{"compound": "cesium lithium vanadium sulfide Cs2LiVS4", "space_group": "Fddd", "method": "DFT (PBE)", "hole mass (harmonic mean over directions) [m_e]": 2.274}
{"compound": "magnesium zinc indium oxide MgZn2In2O6", "space_group": "R3m", "system": "under biaxial strain of +2.4% in the (0001) plane", "method": "MACE-MPA-0+D3(BJ) (machine-learned potential)", "energy relative to the unstrained cell [meV/atom]": 12.12, "mean in-plane stress, positive in tension [GPa]": 5.919}
{"compound": "Co3NiFe4 intermetallic", "space_group": "Im-3m", "method": "LDA (VWN)", "density of states within about 0.2 eV of the Fermi level [states/eV per atom]": 1.160, "spin polarisation near the Fermi level [%]": -72.16, "largest spin moment on one atom [μB]": 2.704}
{"compound": "YSc2AlN4", "space_group": "Cm", "method": "PET-OMAD-S (machine-learned potential)", "volume [Å³ per atom]": 11.3}
{"compound": "MgGePb2N4", "space_group": "Fmm2", "method": "DFT (r2SCAN)", "remark": "doubtful: it includes the strain energy of another functional's geometry", "energy relative to the I-4 order [meV/atom]": 58.81}
{"compound": "ordered Hf0.5Ti0.5VSi4", "space_group": "Cm", "system": "under biaxial strain of +1% in the (001) plane", "method": "DFT-LDA", "density of states within about 0.4 eV of the Fermi level [states/eV per atom]": 0.491}
{"compound": "tin phosphide SnP", "space_group": "P63/mmc", "system": "NiAs-type before relaxation", "method": "DFT (PBE)", "remark": "doubtful", "density of states within about 0.2 eV of the Fermi level [states/eV per atom]": 0.242, "energy relative to the I4mm structure [meV/atom]": 65.72}
{"compound": "Al3P2As", "space_group": "P3m1", "system": "under biaxial strain of -1.6% in the (0001) plane", "method": "DFT (r2SCAN)", "volume [Å³ per atom]": 20.8}
{"compound": "rock-salt RbCl", "space_group": "Fm-3m", "system": "at 1.5 GPa", "method": "DFT (PBE)", "calculated smallest direct gap [eV]": 5.115, "lab value": "RbCl (Fm-3m) at ambient pressure: band gap = 8.29 eV"}
{"compound": "2H-AgInO2", "space_group": "P63/mmc", "method": "GW (G₀W₀@PBE)", "calculated smallest direct gap [eV]": 2.219, "lab value": "AgInO2 (3-layer polytype, R-3m): smallest direct gap = 3.0 eV (powder, diffuse reflectance)"}
{"compound": "yttrium gallium aluminum nitride YGaAl2N4", "space_group": "P3m1", "method": "DFT (PBE)", "mean electron effective mass [electron masses]": 0.22}
{"compound": "yttrium chromium germanide YCr6Ge6", "space_group": "P6/mmm", "method": "DFT (PBE)", "largest spin moment on one atom [μB]": 0.000}
{"compound": "Mo2PSe2", "space_group": "R-3m", "method": "PBE+D3(BJ)", "density [g/cm³]": 6.963, "mean distance to the nearest neighbour [Å]": 2.484, "lattice constant a [Å]": 3.628, "mean distance from the Se site to its 3 nearest neighbours [Å]": 2.653}
{"compound": "strontium lead titanium oxide SrPbTi2O6", "space_group": "P4/mmm", "system": "under biaxial strain of +0.75% in the (001) plane", "method": "DFT (PBEsol)", "energy relative to the unstrained cell [meV/atom]": 1.531, "mean in-plane stress, positive in tension [GPa]": 2.653}
{"compound": "ordered Ga0.5Al0.5N", "space_group": "Pmn21", "system": "under biaxial strain of +1.5% in the (100) plane", "method": "MACE-MPA-0 (machine-learned potential)", "volume [Å³ per atom]": 11.4}
{"compound": "MgAgAs-type HoAuSn", "system": "under biaxial strain of +2% in the (001) plane", "method": "DFT (PBEsol)", "density of states within about 0.2 eV of the Fermi level [states/eV per atom]": 1.959, "mean Fermi velocity [10⁵ m/s]": 0.972, "spin polarisation near the Fermi level [%]": -85.56, "largest spin moment on one atom [μB]": 3.567, "energy relative to the unstrained cell [meV/atom]": 5.933, "mean in-plane stress, positive in tension [GPa]": 2.384}
{"compound": "GeSi2O6", "space_group": "C222", "system": "+0.5% biaxial strain in the (001) plane", "method": "r2SCAN+rVV10", "calculated band gap [eV]": 5.33}
{"compound": "Mo4Te3S5", "space_group": "Cm", "system": "-0.5% biaxial strain in the (100) plane", "method": "PBE+D3(BJ)", "hole mass (harmonic mean over directions) [m_e]": 1.924, "energy relative to the unstrained cell [meV/atom]": 0.778, "mean in-plane stress, positive in tension [GPa]": -1.109}
{"compound": "ordered In0.25Ga0.25Al0.5As0.25P0.5Sb0.25", "space_group": "Pm", "method": "DFT (PBEsol)", "shortest distance from Ga to its first shell of neighbours [Å]": 2.374, "longest distance from Ga to its first shell of neighbours [Å]": 2.582}
{"compound": "Ag2O", "space_group": "Fm-3m", "system": "on the lattice of Na2O", "method": "PET-OMAD-S (machine-learned potential)", "elastic constant C11 [GPa]": 179.9, "elastic constant C12 [GPa]": 116.3, "elastic constant C44 [GPa]": -1.86}
{"compound": "lead germanide PbGe", "space_group": "F-43m", "method": "DFT (PBEsol)", "remark": "without LO-TO splitting", "highest zone-center phonon frequency [cm⁻¹]": 179}
{"compound": "Al4PAs3", "space_group": "Pmm2", "method": "DFT-LDA", "remark": "doubtful", "hole mass (harmonic mean over directions) [m_e]": 0.262}
{"compound": "Ga5AlN6", "space_group": "Cm", "method": "PET-OMAD-S (machine-learned potential)", "remark": "without LO-TO splitting", "highest zone-center phonon frequency [cm⁻¹]": 713}
{"compound": "RhCu intermetallic", "space_group": "Cmmm", "method": "DFT (r2SCAN)", "lattice constant a [Å]": 2.687, "lattice constant b [Å]": 4.468, "lattice constant c [Å]": 4.346, "density [g/cm³]": 10.60, "mean distance to the nearest neighbour [Å]": 2.555, "shortest distance from Cu to its first shell of neighbours [Å]": 2.555}
{"compound": "Zr2FeCo3 intermetallic", "space_group": "R-3m", "method": "DFT (PBEsol)", "net magnetic moment [μB per atom]": 0.53}
{"compound": "ordered Ba0.5Sr0.5RuO3", "space_group": "P4/mmm", "method": "MACE-MPA-0 (machine-learned potential)", "remark": "without LO-TO splitting", "highest zone-center phonon frequency [cm⁻¹]": 594}
{"compound": "tantalum vanadium oxide Ta3VO10", "space_group": "Pm", "method": "WC", "calculated smallest direct gap [eV]": 1.677}
{"compound": "alpha-cristobalite GeO2", "space_group": "P41212", "method": "DFT (PBE)", "volume [Å³ per atom]": 15.8, "lab value": "GeO2 (P42/mnm): volume = 9.21 Å³/atom (diffraction)"}
{"compound": "TlBPAs", "space_group": "R3m", "system": "under biaxial strain of -1% in the (11-20) plane", "method": "PET-OMAD-S (machine-learned potential)", "energy relative to the unstrained cell [meV/atom]": 1.805, "mean in-plane stress, positive in tension [GPa]": -1.486}
{"compound": "barium bismuth tantalum oxide Ba2BiTaO6", "space_group": "Pmm2", "system": "under biaxial strain of +4.5% in the (100) plane", "method": "DFT (PBE)", "longest distance from Bi to its first shell of neighbours [Å]": 2.566, "strain normal to the (100) plane [%]": -1.751}
{"compound": "LuMo3Fe5Ni4", "space_group": "Cm", "method": "DFT (PBE)", "calculated gap between filled and empty bands at the mesh's k-points, which can be wider than the band gap (0 if under 0.1 eV) [eV]": 0.00}
{"compound": "Li4TaBiV2O12", "space_group": "R3", "system": "+2.4% biaxial strain in (0001), no Poisson relaxation", "method": "MACE-MPA-0 (machine-learned potential)", "energy relative to the unstrained cell [meV/atom]": 8.036, "mean in-plane stress, positive in tension [GPa]": 4.740}